Within hybrid DFT (HSE06), CuHg2InTe4 (space group Cm) is found to have a computed band gap of 0.40 eV.
Within hybrid DFT (HSE06), Br2 Li4 O1 (space group I4/mmm) is found to have a computed band gap of 6.02 eV.
Mg3 N2 (space group P6_3/mmc) (under biaxial strain of +3% in the (0001) plane) was studied in hybrid DFT (HSE06), where its computed band gap equals 2.37 eV. Experimentally, unstrained Mg3 N2 (Ia-3) has a band gap of 2.8 eV.
Within evGW0@r²SCAN, ilmenite CdSnO3 ([11-20] axis strained by +1.5%, remaining dimensions unchanged) is found to have a computed band gap of 2.53 eV. Experimentally, unstrained CdSnO3 (ilmenite, R-3) has a band gap of 3.07 eV.
Within MS1, Cu1 Sr1 (space group R-3m) is found to have a computed band gap of 0.00 eV.
Ge3 Si11 (space group I-4m2) (in the unit cell of Sn3Si11) was studied in DFT (r2SCAN), where its computed band gap equals 0.82 eV.
MoNi3 (space group Pmmm) (on the lattice of MoPt3) was studied in hybrid DFT (HSE06), where its computed band gap equals 0.00 eV.
As1 Cl1 Se1 (space group R3m) was studied in HSE06+D3(BJ), where its computed band gap equals 1.70 eV.
Sc2 Se3 (space group Pnma) (under biaxial strain of +1.5% in the (001) plane) was studied in hybrid DFT (HSE06), where its computed band gap equals 0.93 eV. Measurements on unstrained Sc2 Se3 (Fddd) find a band gap of 2.13 eV.
Within hybrid DFT (HSE06), Ba1 Ga3 In1 (space group I-4m2) (biaxially strained by +3% in the (001) plane, cell otherwise fixed) is found to have a computed band gap of 0.00 eV.
Within DD-RSH-CAM, Al2 Ga3 P2 Sb3 (space group R3m) (in the unit cell of Ga3Al2As2Sb3) is found to have a computed band gap of 0.57 eV.
Hf2 Sc9 Zr1 (space group Immm) ([010] axis strained by -2.25%, remaining dimensions unchanged) was studied in HSEsol, where its computed band gap equals 0.00 eV.
S4 Se2 Sn1 W2 (space group P3m1) was studied in hybrid DFT (HSE06), where its computed band gap equals 0.00 eV.
Na2YScS4 (space group P2/m) was studied in DFT-PBEsol, where its computed band gap equals 1.77 eV.
Within hybrid DFT (HSE06), Cd1 Se4 Zn3 (space group R3m) is found to have a computed band gap of 1.86 eV. When Cd1 Se4 Zn3 (alloy, F-43m) is measured, the band gap is 2.46 eV (film, 15 K, photoluminescence).
LiYAuTl (space group F-43m) was studied in DFT (r2SCAN) (remark: doubtful: the gap is so narrow that the bands may be crossed or inverted), where its computed band gap equals 0.12 eV.
Cu4 Ga2 Ni1 Pt5 (space group C2/m) (at 4 GPa) was studied in DFT-PBEsol, where its computed band gap equals 0.00 eV.
Within LAK, SrAg5 (space group P6/mmm) (+3% biaxial strain in the (11-20) plane, other dimensions held) is found to have a computed band gap of 0.00 eV.
Within DFT-PBEsol, Mg1 Pd1 Pt1 Zr1 (space group F-43m) is found to have a computed band gap of 0.00 eV.
Within hybrid DFT (HSE06), Cd1 S4 Te2 Zn5 (space group Cm) is found to have a computed band gap of 1.75 eV.
Within HSE06+D3, Te2As2S (space group R-3m) is found to have a computed band gap of 1.01 eV.
Al3 Pd1 Pt2 (space group P4/mmm) was studied in r²SCAN+rVV10, where its computed band gap equals 0.00 eV.
Within hybrid DFT (HSE06), Ag1 Ga1 O2 (space group I-42d) is found to have a computed band gap of 1.61 eV. In experiments on Ag1 Ga1 O2 (R-3m), the optical gap is 2.4 eV (powder, optical onset).
Within GLLB-SC, half-Heusler TiPtGe (space group F-43m) (under biaxial strain of -3% in the (110) plane) is found to have a computed band gap of 1.20 eV.